Benchmark for C18H20N2O6S2 (C2)

Volume. Experiment gives 10.24 Å³/atom (293 K, diffraction). Calculations give 9.4 Å³/atom with r2SCAN+rVV10.